Calculated properties

1. Cs₂Pd₆Tl₃Pb₇ (Pm): r2SCAN+rVV10 volume 27 Å3/atom
2. CsTa₃Se₆ (P6̄2m): DFT-PBE volume 30 Å3/atom
3. CuNF (R3̄m): r2SCAN+D4 volume 14 Å3/atom
4. KAg₂Si₂ (I4/mmm): DFT-PBE volume 21 Å3/atom
5. NaBiO₃ (sodium bismuthate) (R3c): DFT-HSE06 volume 13 Å3/atom [observed: NaBiO3 (R-3): volume = 14.30 Å³/atom (diffraction)]
6. Ba₃SrTa₂O₉ (P6₃/m): DFT-r2SCAN volume 17 Å3/atom [observed: volume = 16.35 Å³/atom (diffraction)]
7. RhB (rhodium monoboride) (P6̄m2): r2SCAN+rVV10 volume 10 Å3/atom
8. CsYZnTe₃ (Cmcm): r2SCAN+rVV10 volume 36 Å3/atom [observed: volume = 35.46 Å³/atom (153 K, diffraction)]
9. NbO₂Cl (niobium dioxide chloride) (P2₁/m): r2SCAN+D4 volume 18 Å3/atom
10. C-type lutetium pyrosilicate: DFT-r2SCAN volume 13 Å3/atom [observed: volume = 12.51 Å³/atom (293 K, diffraction)]
11. BaPd₂P₂ (P4/mmm): DFT-r2SCAN volume 21 Å3/atom
12. SrSnAs₂ (P2/m): r2SCAN+rVV10 volume 29 Å3/atom
13. Sr₃SnSe₄ (Pmm2): DFT-r2SCAN volume 30 Å3/atom
14. Hf₂Sb (C2/m): r2SCAN+rVV10 volume 22 Å3/atom
15. TbTh2Al6 (P6/mmm): DFT-r2SCAN volume 23 Å3/atom
16. BaCN₂ (barium cyanamide) (I4/mcm): r2SCAN+rVV10 volume 16 Å3/atom
17. rutile ZnF2 (P42/mnm): DFT-r2SCAN volume 12 Å3/atom [observed: volume = 11.56 Å³/atom (293 K, diffraction)]
18. ordered Ga₀.₅Al₀.₅Sb (P4̄m2): r2SCAN+rVV10 volume 29 Å3/atom
19. YMgNi (P-62m): DFT-r2SCAN volume 20 Å3/atom
20. BaSrHf₂O₆ (I4̄2m): DFT-r2SCAN volume 14 Å3/atom
21. ZrCu₂Ge₂ (I4/mmm): DFT-r2SCAN volume 15 Å3/atom
22. AcMg₃ (Fm3̄m): DFT-PBE volume 29 Å3/atom
23. otavite (cadmium carbonate): DFT-r2SCAN volume 12 Å3/atom [observed: volume = 11.39 Å³/atom (diffraction)]
24. LaRhPb (P-62m): DFT-PBE volume 24 Å3/atom
25. AcPtInSn2 (P4/nmm): DFT-r2SCAN volume 27 Å3/atom
26. Th₃Ge₂ (P4/mbm): DFT-r2SCAN volume 27 Å3/atom [observed: volume = 26.51 Å³/atom (diffraction)]
27. ThAlCN (P6₃mc): r2SCAN+rVV10 volume 15 Å3/atom
28. CaZnAl₂ (Cmcm): DFT-r2SCAN volume 20 Å3/atom
29. HfNI (hafnium nitride iodide) (P4/nmm): r2SCAN+D4 volume 22 Å3/atom
30. pseudowollastonite-type YSiO₂N (C2/c): DFT-r2SCAN volume 13 Å3/atom [observed: YSiO2N (Cmcm): volume = 12.95 Å³/atom (diffraction)]
31. InGaS₃ (Cmc2₁): r2SCAN+rVV10 volume 22 Å3/atom
32. NaLiB₄O₇ (lithium sodium tetraborate) (Fdd2): DFT-r2SCAN volume 9 Å3/atom